At the DFT (r2SCAN) level, InScO3 (space group R32, #155) shows a calculated band gap of 3.52 eV.
At the PBE+D3 level, BaCaLuAsO6 (space group P4_2/mmc, #131) (ε_biax = +2% in the (001) plane) shows an effective mass of electrons of 0.35 m0.
According to DFT (PBE), SnHf5N8 (space group F-43m, #216) has a ρ of 9.970 g/cm3, a mean distance to the closest neighbouring atom of 2.126 Å, an a-axis length of 9.079 Å and a mean first-shell distance at the Hf site of 2.181 Å.
According to HSE03, B20 CoGe (space group P213) (at 20 GPa) has a calculated band gap of 0.00 eV. In experiments on CoGe (P213) at ambient pressure, the band gap is 0 eV (metallic, no gap).
At the DFT-LDA level, In3GaAs2Bi2 (space group R3m, #160) shows an isotropic shear modulus μ (Hill approximation) of 22.69 GPa, an isotropic Young's modulus in the Voigt–Reuss–Hill (VRH) scheme of 58.98 GPa, a C11 of 83.84 GPa, a C12 of 34.29 GPa, a C13 of 28.93 GPa and a C33 of 90.13 GPa.
At the PBE+U level, NaFeGeO4 (space group P2_13, #198) shows a V/N of 16.9 Å³/atom.
According to DFT (r2SCAN), NbMo3Te8 (space group P-6m2, #187) has a calculated band gap of 0.00 eV.
According to DFT (PBEsol), Si3P4 (space group P31c, #159) has a ρ of 2.483 g/cm3, a mean distance to the closest neighbouring atom of 2.240 Å, an a-axis length of 9.602 Å, a lattice parameter c of 6.972 Å and a mean distance between the phosphorus site and the 3 closest atoms of 2.254 Å.
At the DFT (PBE) level, a 2D form of AuInS2 (keeping the AuInSe2 lattice) shows a lowest optical phonon frequency at Γ (imaginary shown as negative) of 24.86 1/cm.
At the PET-OMat-S (machine-learned potential) level, Ti5NiSnGe (space group Amm2, #38) shows a heat of formation of -0.32 eV per atom.
At the DFT (PBE) level, tetragonal BaNi2As2 (space group I4/mmm, #139) (uniaxial [001] strain of +1%) shows a mean lateral strain ε_lat of -0.349 %.
According to DFT (PBEsol), Al6N5P (space group Cm) (remark: doubtful) has a hole conductivity effective mass (directional harmonic mean) of 0.391 m0.
According to PBE0@PBE, GeSi2O6 (space group C222, #21) has a calculated E_g (direct) of 7.223 eV.
According to GFN1-xTB (tight binding), TiSi4C5 (space group R3m) has a lowest optical phonon frequency at Γ (imaginary shown as negative) of 97.95 1/cm.
According to DFT (PBE), Al7As4Sb3 (space group R3m, #160) has a hole conductivity effective mass (directional harmonic mean) of 0.247 m0.
At the rSCAN level, BaAlSiH (space group P3m1) (-0.5% biaxial strain in the (0001) plane) shows an effective mass of electrons of 0.29 m0.
At the rev-vdW-DF2 level, SnGeSb4Te8 (space group P2/m, #10) (uniaxial [100] strain of -0.75%) shows an a-axis length of 7.464 Å, a b of 4.333 Å, a lattice parameter c of 14.01 Å, a ρ of 6.333 g/cm3, a mean distance to the closest neighbouring atom of 3.028 Å and a shortest Sb–neighbor distance in the first coordination shell of 3.015 Å.
At the PBE+U level, Ni3TeO6 (space group R3, #146) (ferromagnetically ordered) shows a net magnetic moment μ of 0.60 μB/atom.
According to DFT (PBEsol), Ti2NbVO8 (space group Immm) has a net magnetic moment μ of 0.17 μB/atom.
At the rev-vdW-DF2 level, Pb2SnO3 (space group P2_1/m, #11) (uniaxial [100] strain of -2.4%) shows an a-axis length of 4.875 Å, a b of 3.965 Å, a lattice parameter c of 11.98 Å, a ρ of 8.336 g/cm3, a mean distance to the closest neighbouring atom of 2.266 Å and a shortest Pb–neighbor distance in the first coordination shell of 2.330 Å.
At the DFT (PBE) level, scheelite-type NaO4I (under 6 GPa pressure) shows a lowest optical phonon frequency at Γ (imaginary shown as negative) of 96.84 1/cm, a relative permittivity ε_r (electronic contribution, averaged over directions) of 3.573 and a n_∞ (orientational average) of 1.890. As measured, NaO4I (I41/a) at ambient pressure has a refractive index of 1.705 (powder, at 589 nm, in the basal plane, grain immersion in white light).
At the DFT (PBEsol) level, Cr3TlB4 (space group Pmmm, #47) shows a heat of formation of -0.18 eV per atom.
According to PW91, Fe2Co3Pt3 (space group R-3m, #166) has a calculated band gap of 0.00 eV.
According to DFT (PBEsol), Cs3ZnCl5 (space group I4/mcm, #140) (uniaxial [110] strain of -1.5%) has a V/N of 33.0 Å³/atom. When unstrained Cs3ZnCl5 (I4/mcm) is measured, the volume is 34.39 Å³/atom (292 K, diffraction).
At the PBEsol+D3(BJ) level, 8H-ZnS (space group P63mc) (+2% biaxial strain in the (0001) plane) shows an effective mass of electrons of 0.17 m0. In experiments on unstrained ZnS (hexagonal (C6v)), the electron mass is 0.28 m_e (single crystal).
According to DFT (r2SCAN), Hf3SiCN3 (space group P4mm) has a V/N of 11.5 Å³/atom.
At the Tersoff (force field) level, 18H-SiC (ε_biax = +2% in the (11-20) plane) shows a V/N of 10.4 Å³/atom. Measurements on unstrained SiC (R3m) find a volume of 10.36 Å³/atom (diffraction).
According to MS2, MgSiO3 (space group Imm2, #44) (initial space group Imm2) has an effective mass of electrons of 0.37 m0.
At the MACE-MPA-0 (machine-learned potential) level, RbTaF3 (space group Pm-3m) shows a V/N of 15.1 Å³/atom.
According to PET-MAD-S 1.6 (machine-learned potential), HgZnSeTe (space group R3m, #160) has a V/N of 28.9 Å³/atom.
At the AM05 level, Sr2ZrSnO6 (space group P4/m, #83) shows a calculated band gap of 3.39 eV.
At the PBEsol+D3 level, wurtzite GaSb (space group P6_3mc, #186) (shear strain of +3.38% between the [1-100] and [11-20] directions) shows an E(ε) − E(0) of 3.243 meV/atom and a τ_shear of 1.050 GPa.